Computed values

Formula & Symmetry & Functional & Volume [A^3/atom] & lab value \\
\hline
RbSb & No. 19 & HSEsol & 41.7 & volume = 42.17 Å³/atom (diffraction) \\
Ba$_2$Cl$_6$Mg & No. 14 & r2SCAN+rVV10 & 27.4 & - \\